Calculations on Sn4S2SeTe (Pm) with r2SCAN+rVV10 yield a CBM effective mass of 0.28 m_e.
With EAM (force field), we obtain for Co4MoAl (F-43m) an arithmetic mean of the Voigt and Reuss shear moduli of 59.40 GPa, an aggregate Young's modulus Y (VRH) of 156.5 GPa, a C11 of 203.4 GPa, a C12 of 112.2 GPa and a C44 of 70.88 GPa.
Calculations on Sc4YN5 (Immm) (+0.8% (001) biaxial strain) with r²SCAN yield a total energy per atom referenced to zero strain of 2.012 meV per atom and a ⟨σ∥⟩ (tension positive) of 3.597 GPa.
With PBE+D3(BJ), we obtain for W4SeS7 (Cm) an atomic volume of 17.7 Å3/atom.
With GGA-PBEsol, we obtain for RuHfSr2O6 (I4/m) (+1% (001) biaxial strain) a cell length a of 5.679 angstrom, a c-axis lattice parameter of 8.013 angstrom, a D_calc of 7.079 g cm⁻³, an average nearest-neighbor distance ⟨dNN⟩ of 2.115 angstrom, a min. Hf–1NN distance of 2.045 angstrom and a first-shell Hf bond distance (max.) of 2.071 angstrom.
Calculations on Cu2O (Pn-3m) (+4.5% (001) biaxial strain, out-of-plane dimension fixed) with PET-OMAD-S+D3(BJ) (machine-learned potential) yield a total energy per atom referenced to zero strain of 37.56 meV per atom and a ⟨σ∥⟩ (tension positive) of 9.862 GPa.
Calculations on BIBO (BiB3O6) (under uniaxial strain of -1.6% in the [001] direction) with PET-OMAD-S (machine-learned potential) yield a total energy per atom referenced to zero strain of 1.102 meV per atom and a σ_uniaxial (tensile > 0) of -1.905 GPa.
Measurements on SiO2 (P42/mnm) at ambient pressure find an optical gap of 8.75 eV (single crystal, 290 K, optical absorption threshold). With GW (G0W0@PBE), we obtain for SiO2 (P3121) (at 9 GPa) a theoretical lowest direct band-gap energy E_dir of 9.389 eV.
With GGA-PBEsol, we obtain for NbTaTi2O8 (Pm) (+0.8% (100) biaxial strain) a first-shell O bond distance (max.) of 2.099 angstrom and a strain perpendicular to the (100) plane of -1.056 %.
With GGA-PBE, we obtain for LiCrMn3O8 (P-1) (remark: doubtful: the gap is so narrow that the bands may be crossed or inverted) a theoretical lowest direct band-gap energy E_dir of 0.159 eV.
Calculations on NbWMoSi6 (Fmm2) with MACE-MPA-0 (machine-learned potential) yield an atomic volume of 13.8 Å3/atom.
With GGA-PBE, we obtain for Ni6B2Pb5 (P-62m) a cell length a of 6.747 angstrom and a c-axis lattice parameter of 5.495 angstrom.
Calculations on Ge4Se3Te (Pm) with SCAN yield a CBM effective mass of 0.28 m_e.
Calculations on Mg3ZnSSe3 (R3m) with GGA-PBE yield a D_calc of 3.368 g cm⁻³, an average nearest-neighbor distance ⟨dNN⟩ of 2.471 angstrom, a cell length a of 8.291 angstrom, a c-axis lattice parameter of 10.12 angstrom and an avg. NN distance at the Mg site (4 neighbors) of 2.557 angstrom.
Calculations on Ni2Pd3CoFe2 (Pmmm) with LDA yield a spin polarisation in the vicinity of the Fermi level of -54.62 % and a largest local magnetic moment (spin contribution) of 2.853 Bohr magnetons.
With PBE+U, we obtain for Cr3MoBa4O12 (I4/mmm) a total magnetic moment per atom of 0.10 Bohr magnetons per atom.